First-principles data

Task: estimate the GFN1-xTB (tight binding) result for GeSi3 in P3m1 (-2% biaxial strain in the (10-10) plane).
Answer: lowest zone-center optical phonon frequency (negative if imaginary) 68.37 cm-1

Q: What does WC give for half-Heusler IrMnSb in F-43m ((111) in-plane biaxial strain of +2.25%)?
A: The average DOS within approximately ±0.2 eV of the Fermi level is 0.467 states/eV per atom, the mean magnitude of the group velocity on the Fermi surface is 4.093 10⁵ m/s, the spin polarization ratio near the Fermi energy is 56.95 % and the largest on-site spin moment is 3.194 μ_B.

Experiment gives unstrained GaAsO4 (P3121) a volume of 13.63 Å³/atom (293 K, diffraction).
Q: What does PBEsol give for alpha-quartz-type GaAsO₄ in P3₁21 ((10-10) in-plane biaxial strain of +1.6%)?
A: The mean atomic volume is 14.1 Å³/atom.

Q: What does LAK give for high-temperature clinoenstatite (MgSiO₃) in C2/c ((001) in-plane biaxial strain of +1.5%)?
A: The electron effective mass m* is 0.43 m0.